Computed values

## rhombohedral Na$_{2}$RuBr$_{6}$ (space group R$\bar{3}$)
rVV10 results
net moment: 0.22 μB/atom

## L10 MnPd (space group P4/mmm), +0.5% biaxial strain in the (001) plane
GGA-PBEsol results
net moment: 0.00 μB/atom

## tetragonal TaMnIr$_{2}$ (space group P4/mmm)
r²SCAN results
remark: doubtful: it relaxed to a cell whose proportions differ from the given one's by over 8%
net moment: 0.91 μB/atom

## cubic ScNiCoIn (space group F$\bar{4}$3m)
r²SCAN results
net moment: 0.29 μB/atom

## InGeCrF6 (space group P3)
TM results
net moment: 0.33 μB/atom

## cubic Gd$_{3}$GaO (space group Pm$\bar{3}$m)
WC results
remark: not the ground state
net moment: 4.25 μB/atom

## monoclinic Ba$_{2}$CuNiO$_{4}$ (space group C2/m), (001) in-plane biaxial strain of -1%
SCAN0 results
net moment: 0.12 μB/atom

## orthorhombic MnCoNi$_{4}$ (space group Pmmm)
GGA-PBEsol results
net moment: 0.94 μB/atom

## cubic MnCoPtAl (space group F$\bar{4}$3m)
LDA results
net moment: 1.22 μB/atom

## monoclinic V$_{2}$Se$_{5}$ (space group C2/c)
r²SCAN results
net moment: 0.57 μB/atom

## tetragonal Zr$_{2}$VC$_{2}$N (space group I4/mmm)
LDA results
net moment: 0.03 μB/atom

## trigonal Cr$_{2}$SiMoC$_{4}$ (space group P3m1), at the lattice parameters of Ti$_{2}$SiMoC$_{4}$
r²SCAN results
net moment: 0.62 μB/atom

## rhombohedral GdYIr$_{3}$Ga (space group R3m), 8 GPa
GGA-PBEsol results
net moment: 1.17 μB/atom

## CoPdAg2In (space group P3m1), +0.8% biaxial strain in the (0001) plane
GGA-PBEsol results
net moment: 0.38 μB/atom

## orthorhombic TiAu$_{5}$ (space group Cmmm), 5 GPa
BLYP results
net moment: 0.13 μB/atom

## rhombohedral AuMnS$_{2}$ (space group R$\bar{3}$m)
TASK results
net moment: 0.93 μB/atom

## monoclinic Zr$_{2}$VN$_{3}$ (space group C2/m)
LDA results
net moment: 0.20 μB/atom

## orthorhombic FeC$_{2}$ (space group Pnnm), at the lattice parameters of FeN$_{2}$
r²SCAN results
remark: doubtful: it relaxed to a cell whose proportions differ from the given one's by over 8%
net moment: 0.65 μB/atom

## trigonal Eu$_{3}$Bi$_{2}$ (space group P$\bar{3}$m1)
r²SCAN results
net moment: 4.20 μB/atom

## Heusler MnCo$_{2}$Si (space group Fm$\bar{3}$m), (001) in-plane biaxial strain of +0.5%
r²SCAN results
net moment: 1.25 μB/atom
measured: unstrained MnCo2Si (L2_1 Heusler, Fm-3m): saturation moment per atom 1.25 μB

## tetragonal MnFe$_{2}$Pd$_{3}$ (space group P4/mmm), at the lattice parameters of MnFe$_{2}$Co$_{3}$
r²SCAN results
net moment: 1.86 μB/atom

## rhombohedral TiVMo$_{2}$O$_{6}$ (space group R3), +3.6% biaxial strain parallel to (0001), zero out-of-plane strain
LDA results
remark: doubtful
net moment: 0.10 μB/atom

## tetragonal EuCuGe$_{3}$ (space group I4mm)
GGA-PBEsol results
net moment: 1.38 μB/atom

## tetragonal Fe$_{3}$Si (space group I4/mmm)
GGA-PBEsol results
net moment: 1.18 μB/atom
measured: Fe3Si (Fm-3m): saturation moment per atom 1.2 μB (saturation magnetization)